Benchmark for ErMn2O5 (Pbam)

Density: calculated: hybrid DFT (HSE06) 6.95 g/cm³; DFT (r2SCAN) 6.96 g/cm³; r2SCAN+U 6.9 g/cm³ | lab: 6.81 g/cm³ (X-ray)
Volume: calculated: hybrid DFT (HSE06) 10.67 Å³/atom; r2SCAN+U 10.75 Å³/atom; DFT (r2SCAN) 10.65 Å³/atom | lab: 10.78 Å³/atom (diffraction)